Simulation summary

Within DFT-r2SCAN, stannite-type CZGeSe is found to have a formation enthalpy of -0.4 eV per atom. chalcopyrite silver thioaluminate was studied in BLYP, where its formation enthalpy equals -0.9 eV per atom. Within r²SCAN0, orthorhombic GeS (Pnma) is found to have a formation enthalpy of -0.2 eV per atom. Measurements on it find a formation enthalpy of -0.358 eV/atom (orthorhombic). manganous bromide (MnBr<sub>2</sub>) (No. 164) (r2SCAN+U+rVV10 relaxed structure) was studied in RPA (remark: from α-Mn), where its formation enthalpy equals -1.3 eV per atom. Experiment gives it a formation enthalpy of -92 kcal/mol (298 K, from Mn(s) and liquid Br2, evaluated from literature data). Heusler Ni<sub>2</sub>VSn (No. 225) was studied in r²SCAN+rVV10, where its formation enthalpy equals -0.2 eV per atom. rock-salt CrN (Fm-3m) was studied in DFT-PBEsol, where its formation enthalpy equals -0.6 eV per atom. Experiment gives CrN (Fm-3m) a formation enthalpy of -117.88 kJ/mol (298 K). Nb<sub>3</sub>Se<sub>5</sub>Cl<sub>7</sub> (No. 11) was studied in DFT-HSE06 (remark: it relaxed far from the starting structure), where its formation enthalpy equals -1.1 eV per atom. Within vdW-DF2, Tl2Te (C2/c) (remark: it relaxed far from the starting structure) is found to have a formation enthalpy of -0.4 eV per atom. Experiment gives it a formation enthalpy of -19.2 kcal/mol (298 K). Within DFT-r2SCAN, intermetallic Fe<sub>2</sub>MnGa (No. 225) is found to have a formation enthalpy of -0.1 eV per atom. Within DFT-PBEsol, osmium sesquisilicide (Os<sub>2</sub>Si<sub>3</sub>) (No. 60) is found to have a formation enthalpy of -0.5 eV per atom. In experiments on it, the formation enthalpy is -49.5 kcal/mol (298 K). W5Si3-type Cr<sub>5</sub>Si<sub>3</sub> was studied in B3LYP, where its formation enthalpy equals 0.1 eV per atom. In experiments on it, the formation enthalpy is -211.4 kJ/mol (298 K). CsSbS<sub>2</sub> (No. 14) was studied in DFT-PBEsol, where its formation enthalpy equals -0.8 eV per atom. Within r²SCAN+D4, Ca3Fe2Si3O12 (Ia-3d) is found to have a formation enthalpy of -2.9 eV per atom. In the lab, Ca3Fe2Si3O12 (Ia-3d) shows a formation enthalpy of -5770 kJ/mol (andradite, 298 K, optimized from reaction equilibria, phase equilibria). Within DFT-PBE, intermetallic Au<sub>2</sub>HfAl (No. 225) is found to have a formation enthalpy of -0.5 eV per atom. diiridium trisulfide (Ir<sub>2</sub>S<sub>3</sub>) (No. 60) was studied in B3LYP, where its formation enthalpy equals -0.5 eV per atom. Experimentally, it has a formation enthalpy of -56 kcal/mol (298 K). Eu<sub>2</sub>ZnGe<sub>2</sub>OS<sub>6</sub> (No. 113) was studied in HSEsol, where its formation enthalpy equals -1.4 eV per atom. Within HSE06, corrected for spin-orbit coupling, copper indium ditelluride (CuInTe<sub>2</sub>) (No. 122) is found to have a formation enthalpy of -0.4 eV per atom. In the lab, CuInTe2 (I-42d) shows a formation enthalpy of -107.1 kJ/mol. LaAl (Cmcm) was studied in vdW-DF3-opt2, where its formation enthalpy equals -0.4 eV per atom. Within LAK, YCd<sub>4</sub>O(BO<sub>3</sub>)<sub>3</sub> (No. 8) is found to have a formation enthalpy of -2.3 eV per atom. B2 TiCo was studied in DFT-PBE, where its formation enthalpy equals -0.4 eV per atom. When it is measured, the formation enthalpy is -82.6 kJ/mol, or -0.428 eV/atom (298 K, direct synthesis calorimetry). EuPd<sub>2</sub>Si<sub>2</sub> (europium palladium silicide) (No. 139) was studied in r²SCAN0, where its formation enthalpy equals -0.8 eV per atom. alpha-indium monochloride (No. 198) was studied in PET-OMATPES (a learned potential that was trained on r²SCAN), at its own relaxed structure and not DFT's, where its formation enthalpy equals -1.0 eV per atom. Experimentally, it has a formation enthalpy of -186.2 kJ/mol (298.15 K). Within BEEF-vdW, CaCu5-type lanthanum pentanickel is found to have a formation enthalpy of -0.3 eV per atom. When it is measured, the formation enthalpy is -158.9 kJ/mol (CaCu5 type). SrBi<sub>2</sub>O<sub>6</sub> (strontium bismuth oxide) (No. 162) was studied in RPBE, where its formation enthalpy equals -1.2 eV per atom. Within RPBE, thallium selenide iodide (Tl<sub>6</sub>SeI<sub>4</sub>) (No. 128) (remark: it relaxed far from the starting structure) is found to have a formation enthalpy of -0.7 eV per atom. As measured, it has a formation enthalpy of -609.7 kJ/mol (298 K, EMF). aurous iodide (AuI) (No. 138) was studied in r²SCAN-L, where its formation enthalpy equals -0.1 eV per atom. Experiment gives AuI (P42/ncm) a formation enthalpy of 0 eV/atom (298 K). Be2SiO4 (R-3) was studied in DFT-HSE06, where its formation enthalpy equals -2.9 eV per atom. Experimentally, Be2SiO4 (R-3) has a formation enthalpy of -2117 kJ/mol (298 K, NIST-JANAF thermochemical tables). Within rVV10, K<sub>4</sub>Si<sub>23</sub> (potassium silicide) (No. 223) is found to have a formation enthalpy of 0.0 eV per atom. Within r²SCAN-L, zinc-blende boron nitride is found to have a formation enthalpy of -1.2 eV per atom. In the lab, it shows a formation enthalpy of -266.9 kJ/mol (powder, 298.15 K, fluorine bomb calorimetry). Within r²SCAN, corrected for spin-orbit coupling, BiSbTeSe<sub>2</sub> (No. 160) is found to have a formation enthalpy of -0.3 eV per atom. K2AgIn3Se6 (C2/c) was studied in optB88-vdW, where its formation enthalpy equals -0.8 eV per atom. orthorhombic copper metagermanate was studied in revPBE+D3, where its formation enthalpy equals -1.0 eV per atom.